DFT results

| crystal | space group | case | method | remark | result | experiment |
|---|---|---|---|---|---|---|
| PdO2 | Pnnm | - | r²SCAN+rVV10 | - | crystal density 7.41 g/cm^3; energy above the lowest-energy combination of other phases -34 meV/atom; atomisation energy per atom 3.89 eV/atom | PdO2 (rutile, P42/mnm): density = 7.44 g/cm³ (powder, pycnometric) |
| Ruddlesden-Popper Ba2ZrO4 | I4/mmm | - | HSE06 | - | calculated electronic band gap 4.61 eV | - |
| OsAl2 | I4/mmm | gap: HSE06, wavelength: 589, thickness: 500 | r²SCAN with independent particles and HSE06's gap | - | electronic contribution to the relative permittivity at the independent-particle level 13.72 | - |
| BaAg2O2 | P-3m1 | - | r²SCAN+rVV10 | - | crystal density 7.55 g/cm^3; energy above the lowest-energy combination of other phases 310 meV/atom; atomisation energy per atom 3.88 eV/atom | - |
| Na2BaCdSb2 | Pmc2_1 | temperature: 300 | Boltzmann equation in PET-MAD, on a structure that the potential relaxed and DFT didn't | - | off-diagonal share of the lattice thermal conductivity at 300 K in an MLIP-based BTE calculation 30 %; Γ_4ph/Γ_total of heat-carrying modes (300 K, BTE, ML potential) 14 %; κ-weighted median phonon MFP (MLIP, BTE, 300 K) 6.5 nm | - |
| K2SnF6 | P4_2/mnm | - | r2SCAN | - | optical permittivity ε_opt 1.83; frequency of the lowest-lying optic mode at the zone centre 19 1/cm; ω_max(Γ) with LO–TO splitting 589 1/cm; mean polar phonon frequency 113 1/cm | - |
| SrCu2O3 | Pmmm | - | r2SCAN | - | mean atomic volume 13.1 Å³ per atom | - |
| NaSrTi2VSiO10 | C2 | - | G0W0@r²SCAN | - | minimum direct G0W0 band gap (r2SCAN starting point) 5.05 eV; minimum direct gap minus fundamental gap from G0W0 on top of r2SCAN 0.17 eV | - |
| Ca2Cu12Al5 | R-3m | - | r2SCAN | - | energy width of the hyperbolic regime 0.00 eV; chroma in the L*a*b* color space 11; L* 88; CIELAB red–green component 1; b* color value (+ yellow, − blue) 11; smallest principal value of ħω_p 4.15 eV | - |
| SiS2 | R3 | - | HSE06 | - | calculated electronic band gap 4.38 eV | - |
| K2NiH5 | P4/mmm | - | r²SCAN+rVV10 | - | ω_p,max 4.70 eV; plasma frequency ratio (largest/intermediate) 6.0 | - |
| KBaOs4P4 | Cmmm | - | r2SCAN | - | mean atomic volume 20.1 Å³ per atom | - |
| As3O3Br3 | P31m | - | r²SCAN+D4 | - | mean atomic volume 27.4 Å³ per atom | - |
| YRhH3 | Cmcm | wavelength: 633, thickness: 10 | r²SCAN, for the best-conducting or the mean polarisation | above a zero of ε1 at 2.57 eV that is too damped to count | ħω_p of the lowest plasmon (most conductive polarisation or polarisation average) 10.80 eV | - |
| HgTaS2 | P-6m2 | - | r2SCAN | - | formation enthalpy -0.89 eV/atom | - |
| Cs2SeCl6 | Fm-3m | - | r²SCAN+rVV10 | - | formation enthalpy -1.45 eV/atom | - |
| SrAu3Ge | I4mm | - | r2SCAN | - | energy above the lowest-energy combination of other phases 19 meV/atom | - |
| NaWO3 | Im-3 | - | r2SCAN | - | majority-minus-minority spin polarisation of the current 0.0 %; lowest Drude plasma frequency in any crystal direction 5.39 eV; ω_p (maximum over directions) 5.39 eV; resistivity–MFP product 13.7 10⁻¹⁶ Ω m²; resistivity × electron MFP, best axis 13.7 10⁻¹⁶ Ω m²; highest ρλ among the transport axes 13.7 10⁻¹⁶ Ω m² | - |
| As2Se3 | R-3m | temperature: 600, doping: 20 | r²SCAN with spin-orbit coupling | - | doping-optimized n-type power factor at 600 K for a 10 fs scattering time 49.5 μW/(cm K²); hole m*_cond at p = 10²⁰ cm⁻³ and 600 K 0.32 m0; peak thermoelectric power factor (PF) for holes at 600 K with a constant relaxation time of 10 fs 51.8 μW/(cm K²); peak thermoelectric power factor (PF) for holes along the most favourable axis at 600 K with a constant relaxation time of 10 fs 56.4 μW/(cm K²) | - |
| YTh6C | R3m | - | r2SCAN | - | calculated electronic band gap 0.00 eV | - |
| SrLaScO4 | Cmcm | - | HSE06 | - | calculated minimum vertical gap between the valence and conduction bands 3.46 eV | - |
| paraguanajuatite (Bi2Se3) | - | - | r²SCAN+D4 | without LO-TO splitting | highest Γ-point phonon frequency 183 1/cm | highest zone-centre phonon = 178.2 cm⁻¹ (rhombohedral tetradymite, single crystal, 10 K, Raman scattering) |
| KLu2F7 | Cmmm | - | r2SCAN | - | optical permittivity ε_opt 2.12 | - |
| Fe3GeTe2 | P6_3/mmc | - | r²SCAN+rVV10 | - | mean atomic volume 19.4 Å³ per atom | - |